First-principles data

Calculations on C1 Mo1 Si1 Ta1 (R3m) with SevenNet-l3i5 (machine-learned potential) yield a frequency of the lowest Γ-point optical mode (negative values denote imaginary frequencies) of 120.1 cm^-1.

Calculations on Ge3 Si7 V1 W4 (Cm) with DFT (PBE) yield an average DOS within approximately ±0.4 eV of the Fermi level of 0.245 states/eV per atom.

Calculations on the titanium platinum silicide Ti$_{3}$PtSi$_{4}$ (Pm) (uniaxially strained by -3% along [001]) with MACE-MPA-0 (machine-learned potential) yield a V/N of 14.5 Å^3/atom.

Calculations on the zinc hafnium phosphide ZnHfP$_{2}$ (R3m) with DFT (PBE) yield a harmonic mean of the directional hole effective masses of 0.579 m_e, a Hill shear modulus of 15.38 GPa, a Hill-averaged Young's modulus of 42.65 GPa, an elastic stiffness constant C$_{11}$ of 98.49 GPa and an elastic stiffness constant C$_{12}$ of 52.59 GPa.

Calculations on WCo3GeSi3 (R3) with DFT (PBE) yield an average DOS within approximately ±0.2 eV of the Fermi level of 0.760 states/eV per atom.

With rigid-ion Morse (force field), we obtain for O3 Si1 Zn1 (R32) (biaxially strained by +1% in the (0001) plane) a strain energy of 2.603 meV per atom and an average in-plane normal stress (+ tensile, − compressive) of 4.577 GPa.

With DFT-LDA, we obtain for the magnesium manganese oxide MgMn$_{2}$O$_{4}$ (Fd$\bar{3}$m) a density of 4.976 g cm⁻³, an average nearest-neighbor distance ⟨d$_{NN}$⟩ of 1.920 angstrom, a unit cell dimension a of 8.088 angstrom and a mean bond length between the O site and its 4 nearest neighbours of 1.928 angstrom.

Calculations on hexagonal BaZrSe$_{3}$ (at 1 GPa) with DFT (PBEsol) yield a calculated E$_{g}$ of 0.00 eV.

Calculations on Zr4Co7Ge6 (Im-3m) (-3% uniaxial strain along [001]) with MACE-MPA-0 (machine-learned potential) yield a V/N of 14.4 Å^3/atom.

Calculations on Ga2NP (P3m1) (+3% biaxial strain in the (0001) plane) with PET-OMAD-S (machine-learned potential) yield a V/N of 16.1 Å^3/atom.

Calculations on ordered Ga$_{0.25}$Al$_{0.75}$N (P$\bar{4}$3m) (sheared by +1.8% between the [001] and [110] axes) with CHGNet 0.3.0 (machine-learned potential) yield a frequency of the lowest Γ-point optical mode (negative values denote imaginary frequencies) of 205.7 cm^-1.

Calculations on C1 O1 Sc2 (P$\bar{6}$m2) with SevenNet-l3i5 (machine-learned potential) yield a V/N of 14.2 Å^3/atom.

Calculations on Li$_{3}$Au intermetallic (Fm$\bar{3}$m) with PW91 yield an elastic stiffness constant C$_{44}$ of 26.58 GPa and a Hill-averaged Poisson ratio of 0.366.

Calculations on Cd2SnGeO6 (R3) (+0.8% biaxial strain in the (0001) plane) with MACE-MPA-0 (machine-learned potential) yield a strain energy of 1.562 meV per atom and an average in-plane normal stress (+ tensile, − compressive) of 2.447 GPa.

Calculations on ordered Na$_{0.5}$Li$_{0.5}$Cl (P4/mmm) (biaxially strained by -1.5% in the (001) plane) with WC yield a V/N of 19.3 Å^3/atom.

With DFT (PBEsol), we obtain for Bi1 Mg3 Sb1 (P3m1) (biaxially strained by -1.6% in the (0001) plane) a unit cell dimension a of 4.530 angstrom, a unit-cell parameter c of 7.328 angstrom, a density of 5.148 g cm⁻³, an average nearest-neighbor distance ⟨d$_{NN}$⟩ of 2.884 angstrom, a minimum first-shell distance around Bi of 2.858 angstrom and a largest Bi–ligand distance in the first coordination shell of 3.092 angstrom.

Calculations on 3C-SiC (F-43m) (-1% uniaxial strain along [001]) with SCAN yield a V/N of 10.2 Å^3/atom. As measured, unstrained SiC (F-43m) has a volume of 10.35 Å³/atom (diffraction).

Calculations on Sc$_{2}$HfNbAg$_{4}$ intermetallic (Pmm2) with DFT (r2SCAN) yield a V/N of 18.9 Å^3/atom.

Calculations on Mo1 Nb1 S3 Se1 (P3m1) (uniaxially strained by -1% along [1$\bar{1}$00]) with PBE+D3(BJ) yield a unit cell dimension a of 3.236 angstrom, a unit-cell parameter c of 12.09 angstrom, a density of 5.478 g cm⁻³, an average nearest-neighbor distance ⟨d$_{NN}$⟩ of 2.445 angstrom, a minimum first-shell distance around Se of 2.526 angstrom and a largest Se–ligand distance in the first coordination shell of 2.534 angstrom.

With DFT-LDA, we obtain for Li3Bi2PS6 (P-3m1) a calculated E$_{g}$ of 0.44 eV.

With DFT (PBEsol), we obtain for CoNi4Si10 (R-3m) (-1% uniaxial strain along [0001]) an average DOS within approximately ±0.4 eV of the Fermi level of 0.227 states/eV per atom, a strain energy of 1.065 meV per atom and a uniaxial tensile stress (negative in compression) of -2.676 GPa.

Calculations on the lutetium aluminum oxide LuAlO$_{3}$ (R3c) (biaxially strained by +0.8% in the (0001) plane) with DFT (PBEsol) (remark: without LO-TO splitting) yield a top zone-centre optical mode of 732 cm^-1.

With PET-OMAD-S (machine-learned potential), we obtain for ordered Ge$_{0.125}$Si$_{0.875}$C (P3m1) an elastic stiffness constant C$_{44}$ of 145.2 GPa, a Hill-averaged Poisson ratio of 0.179, an empirical-model Hv of 25.67 GPa, a polycrystalline longitudinal sound velocity of 11.00 km s⁻¹, a speed of sound (shear waves, polycrystal) of 6.874 km s⁻¹ and a Debye temperature (elastic) of 1028 K.

With HSE06@PBE, we obtain for the lithium strontium tin sulfide Li$_{2}$SrSnS$_{4}$ (I$\bar{4}$2m) (uniaxially strained by -1.2% along [100]) a calculated E$_{g}$ of 3.56 eV. As measured, unstrained Li2SrSnS4 (tetragonal, I-42m) has a band gap of 3.1 eV.

Calculations on C2 Te1 Zn5 (P$\bar{6}$2m) (biaxially strained by -3% in the (0001) plane) with DFT (r2SCAN) yield a calculated smallest valence-to-conduction band gap at the same k-point of 0.777 eV.

With DFT (PBEsol), we obtain for cubic Hf$_{3}$N$_{4}$ a calculated E$_{g}$ of 1.02 eV. Experimentally, it has a band gap of 1.8 eV (cubic (c-Hf3N4)).

Calculations on H1 Lu1 S1 (P4/nmm) with r2SCAN+rVV10 yield a CBM effective mass of 0.35 m_e.

With SevenNet-l3i5 (machine-learned potential), we obtain for BaSrRu2O6 (Imm2) (-1% biaxial strain in the (001) plane) a V/N of 12.9 Å^3/atom.

Calculations on rocksalt SrTe (biaxially strained by -0.8% in the (001) plane) with DFT (PBE) yield a harmonic mean of the directional hole effective masses of 0.343 m_e, a strain energy of 1.635 meV per atom and an average in-plane normal stress (+ tensile, − compressive) of -0.834 GPa.

Calculations on the scandium copper indium oxide ScCu$_{2}$InO$_{4}$ (C2/m) (biaxially strained by -2.25% in the (001) plane) with optB86b-vdW yield a calculated smallest valence-to-conduction band gap at the same k-point of 1.508 eV.

With DFT (PBEsol), we obtain for ordered GaAs$_{0.75}$Sb$_{0.25}$ (Pmm2) a heat of formation of -0.24 eV/atom.

With AM05, we obtain for full-Heusler CrCo$_{2}$Si an average DOS within approximately ±0.2 eV of the Fermi level of 0.620 states/eV per atom, an average Fermi velocity of 1.727 10⁵ m/s, a spin polarisation in the vicinity of the Fermi level of 91.98 % and a maximum spin magnetic moment on a single atom of 2.042 Bohr magnetons.